First-principles data

crystal & space group & case & lab value & functional & remark & energy of formation [eV/atom] \\
\hline
Mg3GeO4 & Cm & - & - & rev-vdW-DF2 & - & -2.40 \\
NbSbI & No. 160 & - & - & PET-MAD-S 1.6 (machine-learned potential) & doubtful: it includes the strain energy of another functional's geometry & -0.11 \\
HfZrV2O8 & No. 6 & - & - & r2SCAN & doubtful: it includes the strain energy of another functional's geometry & -3.07 \\
Ta2Cu & No. 123 & - & - & PW91 & - & 0.70 \\
alpha-quartz SiO2 & P3221 & - & formation enthalpy = -910.94 kJ/mol (alpha, 298 K) & PBE+D3 & - & -2.81 \\
Zr2WTiSi4 & No. 6 & - & - & LDA & - & -0.69 \\
AgFeSi2O6 & No. 15 & - & - & PBE+U & - & -2.39 \\
GeBiSbTe4 & - & atomically thin sheet & - & PBEsol & doubtful: it includes the strain energy of another functional's geometry & -0.11 \\
VN & No. 225 & - & formation enthalpy = -217.2 kJ/mol (298 K) & r2SCAN & - & -1.16 \\
MoReSe4 & No. 187 & - & - & PBE & doubtful: it includes the strain energy of another functional's geometry & -0.33 \\
ordered PtS0.75Se1.25 & No. 156 & P3m1 ordering, 25% unlike pairs & - & rev-vdW-DF2 & - & -0.40 \\
AgBiSe2 & I41/amd & - & AgBiSe2 (P-3m1): formation enthalpy = -94.1 kJ/mol (298 K, EMF) & PBEsol & - & -0.21 \\
BaCaNb2O6 & No. 38 & - & - & revPBE & - & -2.75 \\
alpha-MoSi2 & - & - & formation enthalpy = -132 kJ/mol (298 K, Knudsen effusion) & PBEsol & - & -0.61 \\
ordered HgS0.6Te0.4 & No. 119 & - & - & PBEsol+D3(BJ) & - & -0.14 \\
InSbSTe2 & No. 160 & - & - & PBE+D3(BJ) & - & -0.27 \\
AlB2Sb3 & No. 38 & - & - & MACE-MPA-0 (machine-learned potential) & doubtful: it includes the strain energy of another functional's geometry & 0.67 \\
CoCuGe2 & Pmn21 & - & - & PBE & - & -0.05 \\
AgF2 & - & sheet & - & MS2 & doubtful: it includes the strain energy of another functional's geometry & -0.91 \\
Hf3GeO8 & No. 10 & - & - & rev-vdW-DF2 & doubtful: it includes the strain energy of another functional's geometry & -3.23 \\
HfNb3N4 & Imm2 & - & - & LDA & doubtful: it includes the strain energy of another functional's geometry & -1.68 \\
Ti3P-type Nb3Si & - & - & - & r2SCAN & - & -0.48 \\
ordered PbS0.5Se0.5 & No. 129 & initial space group P4/nmm & - & MACE-MPA-0 (machine-learned potential) & doubtful: it includes the strain energy of another functional's geometry & -0.55 \\
Bi2TiAlO6 & No. 123 & - & - & vdW-DF-cx & - & -2.33 \\
Ba3V3Tl2 & P63/mmc & - & - & PBE & - & 0.36 \\
Sn3Si2C3 & No. 6 & - & - & PET-MAD-S 1.6 (machine-learned potential) & - & 0.59 \\
YLaAl2O6 & No. 146 & - & - & r2SCAN & - & -3.40 \\
AgMnFeF6 & No. 150 & - & - & PBE+U & - & -2.46 \\
ZrAs & No. 194 & initial structure: wurtzite & - & PBEsol & - & -0.85 \\
Ni2VSb & No. 225 & - & - & r2SCAN & doubtful: it includes the strain energy of another functional's geometry & -0.09 \\
CdSbS2Br & No. 12 & - & - & PET-OMAD-S (machine-learned potential) & - & -0.57 \\
Au4InSb & No. 146 & - & - & PBEsol & - & -0.05 \\